Within DFT (PBEsol), tetragonal InBSb2 in P-4m2, No. 115 (biaxial ε_∥ = -1%, (001) plane) is found to have a calculated band gap of 0.00 eV.

Within LDA (VWN), BiIn3O6 in R3 (+2% biaxial strain in the (0001) plane) is found to have a calculated smallest direct gap of 2.161 eV.

tetragonal Be12V in I4/mmm, No. 139 (biaxial ε_∥ = -0.5%, (001) plane) was studied in DFT (PBEsol), where its magnetic moment equals 0.02 μB/atom.

Within DFT (PBEsol), monoclinic Li4Cd2PbGeS8 in Pm, No. 6 (at 0.5 GPa) is found to have a volume of 21.6 Å³/atom.

Within DFT-LDA, rhombohedral ordered MnHf0.5Ti0.5O3 in R3, No. 146 (remark: doubtful) is found to have a hole mass (harmonic mean over directions) of 5.186 m_e.

PdRuNi2Ge2Si2 in Pm (at 10 GPa) was studied in DFT (PBE), where its volume equals 13.2 Å³/atom.

Within rev-vdW-DF2, orthorhombic Au2CuIn in Pmm2, No. 25 (lattice parameters set to Au2AgIn values) is found to have a density of states within about 0.2 eV of the Fermi level of 0.291 states/eV per atom and a mean Fermi velocity of 11.03 10⁵ m/s.

Within DFT (PBE), trigonal AgCuBr2 in P3m1, No. 156 (biaxial ε_∥ = +1.5%, (0001) plane) is found to have a strain normal to the (0001) plane of -1.410 %.

trigonal K2PtC2 in P-3m1, No. 164 (under uniaxial strain of +2% in the [11-20] direction) was studied in HSE06@PBE, where its calculated smallest direct gap equals 1.710 eV.

Within HSE06@PBE, tetragonal Cs3TaNb2O9 in P4mm, No. 99 is found to have a calculated smallest direct gap of 4.277 eV.

Within MACE-MPA-0 (machine-learned potential), orthorhombic ordered Ta0.375Nb0.625 in Pmmm, No. 47 is found to have a volume of 18.3 Å³/atom.

Within SevenNet-0 (machine-learned potential), MgAu2 in Fd-3m is found to have a lowest optical phonon at the zone centre (negative if imaginary) of -32.20 cm⁻¹.

Within vdW-DF, NaLiTa2O6 in R3 (remark: doubtful) is found to have an electron effective mass of 0.86 m_e.

trigonal GeSn5 in P3m1, No. 156 ([0001] axis strained by -4.5%, remaining dimensions unchanged) was studied in DFT (PBEsol), where its density of states within about 0.2 eV of the Fermi level equals 0.094 states/eV per atom, its energy relative to the unstrained cell equals 19.08 meV/atom and its uniaxial stress, positive in tension equals -4.046 GPa.

Within DFT (PBEsol), tetragonal CsMn2P2 in I4/mmm, No. 139 ((001)-layered antiferromagnetic order) is found to have a magnetic moment of 0.00 μB/atom.

monoclinic ordered PbSn4Se2.5Te2.5 in Cm, No. 8 (under biaxial strain of -2.4% in the (001) plane, other dimensions fixed) was studied in DFT (PBEsol), where its energy relative to the unstrained cell equals 12.25 meV/atom and its mean in-plane stress, positive in tension equals -3.033 GPa.

GeAl2 in P-3m1 was studied in PET-MAD-S 1.6 (machine-learned potential), where its lowest optical phonon at the zone centre (negative if imaginary) equals 56.32 cm⁻¹.

hexagonal TiCo6Ge6 in P6/mmm, No. 191 was studied in DFT (r2SCAN), where its density of states within about 0.4 eV of the Fermi level equals 0.625 states/eV per atom.

hexagonal VPBr in P-6m2, No. 187 was studied in PBE+D3(BJ) (remark: doubtful), where its density of states within about 0.2 eV of the Fermi level equals 0.610 states/eV per atom.

Within DFT (r2SCAN), a 2D slab of TlI (under an in-plane biaxial strain of +1.5%) is found to have an electron affinity of 2.35 eV.

A sheet of ZrPtSe3Te (-2% biaxial strain in its plane) was studied in DFT (PBE), where its work function equals 4.34 eV.

orthorhombic Pb2FeTaO6 in Pmm2, No. 25 (biaxial ε_∥ = +2%, (010) plane) was studied in rSCAN (remark: not the ground state), where its largest spin moment on one atom equals 4.119 μB. In experiments on unstrained Pb2FeTaO6 (alloy, R3m), the ordered moment is 3.08 μB (for Fe, 10 K, neutron powder diffraction).

Within DFT (PBE), a 2D slab of SnCuO2 is found to have a density of states within about 0.2 eV of the Fermi level of 0.264 states/eV per atom.

cubic ordered CdSe0.75S0.25 in Pm-3m, No. 221 (lattice parameters set to Sn4Se3S values) was studied in DFT (PBEsol) (remark: doubtful), where its density of states within about 0.2 eV of the Fermi level equals 0.186 states/eV per atom.